Calculated properties

PBEsol+D3(BJ) gives zinc-blende gallium phosphide (No. 216) (ε_biax = -1% in the (001) plane) (remark: without LO-TO splitting) a highest-frequency Γ mode without LO–TO splitting of 383 cm⁻¹. Measurements on unstrained GaP (F-43m) find a highest zone-centre phonon of 366 cm⁻¹ (300 K, infrared reflectivity). WC gives Nb4Ru5Ti (No. 123) (shear strain of +1.8% between the [001] and [100] directions) an electronic density of states near the Fermi level (within about 0.2 eV) of 1.031 states/eV per atom. MACE-MPA-0 (machine-learned potential) predicts that CuS (P42/mmc) has a min. optical phonon freq. at Γ (imag. as negative) of 122.5 cm⁻¹. PBE+D3 gives Au4LaNaO8 (No. 82) an electron effective mass m* of 2.52 m_0. r²SCAN+SOC predicts that W2NbCrN4 (P3m1) (-2% biaxial strain in the (0001) plane) has a calculated energy gap of 0.00 eV. DFT (PBE) predicts that Hf2GeSiO8 (I-4m2) (on the lattice of Hf2SnSiO8) has an electron effective mass m* of 0.52 m_0. PET-MAD-S 1.6 (machine-learned potential) gives defect chalcopyrite zinc gallium telluride an atomic volume of 30.7 Å³ per atom. PET-MAD-S 1.6 (machine-learned potential) gives AlAs2B (No. 115) an incompressibility of 87 GPa. MACE-MPA-0 (machine-learned potential) gives ordered Hf0.75Zr0.25O2 (No. 121) (uniaxial strain ∥ [001]: +1%) a ΔE vs. the undeformed cell of 0.883 meV atom⁻¹ and a uniaxial tensile stress (negative in compression) of 2.431 GPa. DFT (PBEsol) predicts that Ba2BiO6Sc (No. 123) has an atomic volume of 14.8 Å³ per atom. rev-vdW-DF2 gives NbSe4W (No. 187) (ε_biax = +1.2% in the (0001) plane) a calculated energy gap of 0.00 eV. PET-OMAD-S (machine-learned potential) gives Y2ScInN4 (Cm) an incompressibility of 165 GPa.